Computed values

At the rev-vdW-DF2 level, hexagonal Er (erbium metal) (P6_3/mmc) shows an isotropic shear modulus of 30.1 GPa, an isotropic Young's modulus of 74.2 GPa, an isotropic Poisson's ratio of 0.233, a C11 of 84.6 GPa, a C12 of 25.1 GPa and a C13 of 26.0 GPa. As measured, it has a shear modulus of 29.6 GPa (low reliability), a Young's modulus of 73.1 GPa (polycrystal, 298 K), a Poisson's ratio of 0.237 (hcp, 300 K), a C11 of 84.1 GPa (hexagonal, single crystal, 298 K), a C12 of 30.5 GPa (hcp, single crystal, 298 K) and a C13 of 22.7 GPa (hcp, single crystal, 298 K).
At the DFT-LDA level, γ-CuBr (F-43m) shows an isotropic shear modulus of 14.2 GPa, an isotropic Young's modulus of 39.6 GPa, an isotropic Poisson's ratio of 0.397, a C11 of 74.5 GPa, a C12 of 59.0 GPa and a C13 of 59.0 GPa. When it is measured, the C11 is 43.5 GPa and the C12 is 34.9 GPa.
According to r2SCAN+D3, titanium tin carbide MAX phase has an isotropic shear modulus of 106 GPa, an isotropic Young's modulus of 258 GPa, an isotropic Poisson's ratio of 0.219, a C11 of 291 GPa, a C12 of 88.5 GPa and a C13 of 81.1 GPa. Experimentally, Ti2SnC (P63/mmc) has a shear modulus of 83.9 GPa, a Young's modulus of 207.4 GPa and a Poisson's ratio of 0.24.
At the HSE06+D3 level, brownmillerite-type Sr2Co2O5 (Ima2) shows an isotropic shear modulus of 56.8 GPa, an isotropic Young's modulus of 148 GPa, an isotropic Poisson's ratio of 0.299, a C11 of 188 GPa, a C12 of 101 GPa and a C13 of 83.0 GPa.
According to AM05, K2Mg(CO3)2 (R-3m) has an isotropic shear modulus of 26.6 GPa, an isotropic Young's modulus of 67.5 GPa, an isotropic Poisson's ratio of 0.269, a C11 of 150 GPa, a C12 of 46.9 GPa and a C13 of 19.1 GPa.
According to DFT-LDA, otavite (cadmium carbonate) (R-3c) has an isotropic shear modulus of 38.0 GPa, an isotropic Young's modulus of 103 GPa, an isotropic Poisson's ratio of 0.355, a C11 of 216 GPa, a C12 of 117 GPa and a C13 of 92.9 GPa.
According to HSE06+D3, cubic C (carbon) (Fd-3m) has an isotropic shear modulus of 573 GPa, an isotropic Young's modulus of 1228 GPa, an isotropic Poisson's ratio of 0.0718, a C11 of 1152 GPa, a C12 of 141 GPa and a C13 of 141 GPa. Experiment gives C (Fd-3m) a shear modulus of 535 GPa (diamond), a Young's modulus of 1100 GPa (diamond, approximate value), a Poisson's ratio of 0.07 (diamond, 298 K), a C11 of 1080 GPa (diamond) and a C12 of 125 GPa (cubic, single crystal).
At the r2SCANh level, orthorhombic Fe4O5 (Cmcm) shows an isotropic shear modulus of 86.8 GPa, an isotropic Young's modulus of 229 GPa, an isotropic Poisson's ratio of 0.318, a C11 of 380 GPa, a C12 of 144 GPa and a C13 of 130 GPa.
According to RPBE, perovskite YTiO3 (Pnma) has an isotropic shear modulus of 72.4 GPa, an isotropic Young's modulus of 190 GPa, an isotropic Poisson's ratio of 0.312, a C11 of 286 GPa, a C12 of 129 GPa and a C13 of 136 GPa.
At the optB88-vdW level, cubic LaRu4P12 (Im-3) shows an isotropic shear modulus of 99.5 GPa, an isotropic Young's modulus of 246 GPa, an isotropic Poisson's ratio of 0.239, a C11 of 287 GPa, a C12 of 92.2 GPa and a C13 of 92.2 GPa.
According to LAK, zinc blende mercuric telluride has an isotropic shear modulus of 13.2 GPa, an isotropic Young's modulus of 35.1 GPa, an isotropic Poisson's ratio of 0.327, a C11 of 43.7 GPa, a C12 of 28.9 GPa and a C13 of 28.9 GPa. Measurements on HgTe (F-43m) find a shear modulus of 14.7 GPa, a Young's modulus of 39.4 GPa (290 K, Hill average from single-crystal stiffnesses), a Poisson's ratio of 0.35 (290 K, Hill average from single-crystal stiffnesses), a C11 of 54.8 GPa (zincblende, 290 K) and a C12 of 36.6 GPa (cubic).
At the r2SCAN+D4 level, zinc blende cadmium selenide (F-43m) shows an isotropic shear modulus of 15.0 GPa, an isotropic Young's modulus of 41.0 GPa, an isotropic Poisson's ratio of 0.371, a C11 of 64.2 GPa, a C12 of 47.7 GPa and a C13 of 47.7 GPa. In the lab, CdSe (F-43m) shows a Young's modulus of 53 GPa (film, on GaSb (211)B substrate, nanoindentation). In the lab, CdSe (P63mc) shows a shear modulus of 15.29 GPa (polycrystal, 295 K, from pulse-echo speeds of sound) and a Poisson's ratio of 0.37.
According to PBE0, neighborite (sodium magnesium fluoride) has an isotropic shear modulus of 45.0 GPa, an isotropic Young's modulus of 112 GPa, an isotropic Poisson's ratio of 0.246, a C11 of 140 GPa, a C12 of 42.2 GPa and a C13 of 50.0 GPa. Experiment gives it a shear modulus of 46.7 GPa (single crystal, Brillouin spectroscopy).
At the RPBE level, LaFe4Sb12 (Im-3) shows an isotropic shear modulus of 54.4 GPa, an isotropic Young's modulus of 133 GPa, an isotropic Poisson's ratio of 0.223, a C11 of 178 GPa, a C12 of 31.3 GPa and a C13 of 31.3 GPa. As measured, it has a shear modulus of 57 GPa (skutterudite, 298 K, 99% dense), a Young's modulus of 141 GPa (skutterudite, 298 K, 99% dense) and a Poisson's ratio of 0.23 (skutterudite, 298 K, 99% dense).
At the DFT (r2SCAN) level, ThO2 (Fm-3m) shows an isotropic shear modulus of 94.2 GPa, a C44 of 76.3 GPa and a C66 of 76.3 GPa. Experiment gives it a shear modulus of 94.2 GPa (thorianite, fluorite type) and a C44 of 79.48 GPa (fluorite, single crystal, 300 K, time-domain Brillouin scattering).
At the BLYP level, scheelite-type barium tungstate shows an isotropic shear modulus of 22.7 GPa, an isotropic Young's modulus of 59.5 GPa, an isotropic Poisson's ratio of 0.308, a C11 of 83.2 GPa, a C12 of 41.8 GPa and a C13 of 35.9 GPa.
At the r2SCAN0 level, LiI (Fm-3m) shows an isotropic shear modulus of 13.8 GPa, an isotropic Young's modulus of 33.9 GPa, an isotropic Poisson's ratio of 0.229, a C11 of 35.8 GPa, a C12 of 13.4 GPa and a C13 of 13.4 GPa. Measurements on it find a shear modulus of 10.89 GPa (rock salt, single crystal, 295 K, Hill average of single-crystal constants, ultrasonic pulse), a Young's modulus of 27.45 GPa (NaCl structure, polycrystal, 298 K, Voigt-Reuss-Hill average of single-crystal constants, from single-crystal elastic constants), a Poisson's ratio of 0.262 (NaCl structure, polycrystal, 298 K, Voigt-Reuss-Hill average of single-crystal constants, from single-crystal elastic constants), a C11 of 29.07 GPa (NaCl type, single crystal, 295 K) and a C12 of 14.28 GPa (295 K, adiabatic constant).
According to revPBE, rock salt quicklime has an isotropic shear modulus of 69.5 GPa, an isotropic Young's modulus of 168 GPa, an isotropic Poisson's ratio of 0.212, a C11 of 181 GPa, a C12 of 55.3 GPa and a C13 of 55.3 GPa. As measured, it has a shear modulus of 81 GPa, a Young's modulus of 200 GPa (ceramic), a Poisson's ratio of 0.21 (300 K, isotropic average from elastic moduli), a C11 of 226.2 GPa (298 K, quoted from Dragoo and Spain) and a C12 of 60 GPa (lime, single crystal, 298 K).
According to optB88-vdW, fcc elemental silver has an isotropic shear modulus of 27.1 GPa, an isotropic Young's modulus of 74.3 GPa, an isotropic Poisson's ratio of 0.373, a C11 of 117 GPa, a C12 of 87.5 GPa and a C13 of 87.5 GPa. Experimentally, Ag (Fm-3m) has a shear modulus of 30.3 GPa (fcc), a Young's modulus of 83 GPa (fcc), a Poisson's ratio of 0.38 (fcc), a C11 of 123 GPa and a C12 of 89.7 GPa (single crystal, 293 K, isothermal).
According to HSEsol, w-aluminum nitride has an isotropic shear modulus of 131 GPa, an isotropic Young's modulus of 327 GPa, an isotropic Poisson's ratio of 0.249, a C11 of 413 GPa, a C12 of 147 GPa and a C13 of 115 GPa. When it is measured, the shear modulus is 137 GPa (ceramic, 298 K), the Young's modulus is 350 GPa (hexagonal, ceramic, approximate), the Poisson's ratio is 0.25 (ceramic, hot-pressed), the C11 is 419 GPa (wurtzite, ultrasonics), the C12 is 149 GPa and the C13 is 99 GPa (wurtzite, 298 K).
At the AM05 level, AlB2-type vanadium diboride shows an isotropic shear modulus of 262 GPa, an isotropic Young's modulus of 610 GPa, an isotropic Poisson's ratio of 0.165, a C11 of 720 GPa, a C12 of 126 GPa and a C13 of 137 GPa. In the lab, it shows a Young's modulus of 510 GPa.
At the B3LYP level, osbornite (titanium mononitride) shows an isotropic shear modulus of 193 GPa, an isotropic Young's modulus of 475 GPa, an isotropic Poisson's ratio of 0.228, a C11 of 577 GPa, a C12 of 149 GPa and a C13 of 149 GPa. As measured, it has a shear modulus of 176.2 GPa, a Young's modulus of 440 GPa, a Poisson's ratio of 0.19 (polycrystal, 298 K), a C11 of 625 GPa (cubic) and a C12 of 171 GPa (cubic).
According to B3LYP, rock-salt LaS (Fm-3m) has an isotropic shear modulus of 38.0 GPa, an isotropic Young's modulus of 98.2 GPa, an isotropic Poisson's ratio of 0.292, a C11 of 176 GPa, a C12 of 29.8 GPa and a C13 of 29.8 GPa.
At the rVV10 level, hexagonal tungsten carbide shows an isotropic shear modulus of 270 GPa, an isotropic Young's modulus of 652 GPa, an isotropic Poisson's ratio of 0.205, a C11 of 674 GPa, a C12 of 218 GPa and a C13 of 161 GPa. As measured, WC (P-6m2) has a shear modulus of 280 GPa, a Young's modulus of 704 GPa, a Poisson's ratio of 0.22 (hexagonal), a C11 of 720 GPa (single crystal, ultrasonic pulse-echo), a C12 of 254 GPa (single crystal, ultrasonic pulse-echo) and a C13 of 267 GPa (single crystal).